Calculated properties

formula & symmetry & system & theory & remark & result & measured \\
\hline
zinc-blende GaAs & F-43m & - & LAK & - & theoretical smallest valence-to-conduction band gap at the same k-point 1.012 eV & band gap = 1.42 eV (298 K, direct) \\
Ti2Nb3CN4 & Immm & -1.2% biaxial strain in the (010) plane & PET-OMAD-S (machine-learned potential) & - & strain energy per atom 6.060 meV per atom; mean in-plane stress (negative in compression) -8.304 GPa & - \\
antifluorite Cu2Te & - & - & r²SCAN & doubtful: it includes the strain energy of another functional's geometry & ΔEf 0.08 eV per atom & Cu2Te (phase not stated): formation enthalpy = -10 kcal/mol, or -0.145 eV/atom (298 K) \\
As4 Cu6 K3 Na3 & Cm & - & PBEsol & doubtful & me* 0.33 m0 & - \\
Ba3 Fe2 O5 Te1 & P4/mmm & - & PBEsol & - & ΔEf -1.93 eV per atom & - \\
Al1 Gd2 Mn1 O6 & R-3 & pressure: 16 GPa & PET-OMat-S (machine-learned potential) & - & mean atomic volume 10.3 Å³ per atom & - \\
O3 Pb1 Sn1 & P4mm & - & HSE06 & - & theoretical smallest valence-to-conduction band gap at the same k-point 3.392 eV & O3 Pb1 Sn1 (Fd-3m): band gap = 2.8 eV (powder, UV-vis diffuse reflectance) \\
In2 N5 Sc2 Y1 & R3m & (0001) biaxial strain, ε∥ = +2%, ε⊥ = 0 & PBEsol & - & average nearest-neighbor distance ⟨dNN⟩ 2.320 Å; min. Sc–1NN distance 2.278 Å; d_max from Sc to its first coordination shell 2.337 Å & - \\
rock-salt CdS & Fm-3m & - & PBEsol & - & Voigt–Reuss–Hill shear modulus 38.32 GPa; VRH-averaged elastic modulus E 99.93 GPa; stiffness matrix element C11 144.8 GPa; stiffness matrix element C12 55.00 GPa; stiffness matrix element C44 34.47 GPa; Poisson's ratio (Hill) 0.304 & CdS (hexagonal, P63mc): shear modulus = 15 GPa (polycrystal, 293 K), Young's modulus = 42 GPa (293 K, polycrystal average from single-crystal data), Poisson's ratio = 0.38 (293 K, polycrystal average from single-crystal data) \\
F6 Na1 P1 & R-3 & - & PBEsol & without LO-TO splitting & highest Γ-point phonon frequency 803 cm⁻¹ & - \\
HfTa2C3 & Immm & -0.5% biaxial strain in the (001) plane & LDA & - & electronic DOS in a window of about ±0.2 eV centered on the Fermi energy 0.273 states/eV per atom; strain energy per atom 1.438 meV per atom; mean in-plane stress (negative in compression) -3.611 GPa & - \\
Ba1 Nb2 O6 Sr1 & Fm-3m & - & WC & doubtful: it includes the strain energy of another functional's geometry & ΔEf -3.09 eV per atom & - \\
perovskite LaLuO3 & - & uniaxial [010] strain of -1.5% & PBE & - & d_max from Lu to its first coordination shell 2.220 Å; average Poisson strain 0.410 % & - \\
C2 Si1 W1 & P3m1 & - & r²SCAN & - & electronic DOS in a window of about ±0.2 eV centered on the Fermi energy 0.381 states/eV per atom & - \\
rutile VO2 & P42/mnm & - & LDA & - & volumetric mass density 4.921 g/cm³; average nearest-neighbor distance ⟨dNN⟩ 1.884 Å; lattice constant a 4.534 Å; c 2.723 Å; mean bond length between the V site and its 6 nearest neighbours 1.891 Å & density = 4.65 g/cm³ (tetragonal, theoretical density), a = 4.549 Å (tetragonal) \\
inverse perovskite Sc3AlC & - & - & PBE & - & vL (polycrystal) 8.213 km s⁻¹; isotropic aggregate VS 5.152 km s⁻¹; ΘD (elastic) 640.9 K & - \\
Ag1 Sb3 Ta2 & P-4m2 & - & PBEsol & - & stiffness matrix element C33 256.4 GPa; stiffness matrix element C44 74.96 GPa & - \\
Fe4 Ni1 & Fmmm & (001) plane strained biaxially by +2% & PET-OMat-S (machine-learned potential) & - & strain energy per atom 7.544 meV per atom; mean in-plane stress (negative in compression) 5.087 GPa & - \\
Fe3 Mn1 N1 & P4/mmm & applied [001]–[110] shear of +2.25% & PBEsol & - & average nearest-neighbor distance ⟨dNN⟩ 2.009 Å; min. Mn–1NN distance 1.831 Å; d_max from Mn to its first coordination shell 1.831 Å & - \\
AlB2-type HfB2 & P6/mmm & - & PBEsol & - & min. optical phonon freq. at Γ (imag. as negative) 450.8 cm⁻¹ & - \\
Ni1 Si4 Ta3 & Pm & - & vdW-DF-cx & doubtful: it includes the strain energy of another functional's geometry & ΔEf -0.35 eV per atom & - \\
half-Heusler LuAuSn & - & - & PW91 & - & electronic DOS in a window of about ±0.2 eV centered on the Fermi energy 0.079 states/eV per atom & - \\
Co1 Cu1 P2 Y1 & I-4m2 & - & CHGNet 0.3.0 (machine-learned potential) & - & mean atomic volume 14.5 Å³ per atom & - \\
Na3As-type Na3Sb & - & +3% [1-100] uniaxial strain, lateral dimensions fixed & PBEsol & without LO-TO splitting & highest Γ-point phonon frequency 202 cm⁻¹ & - \\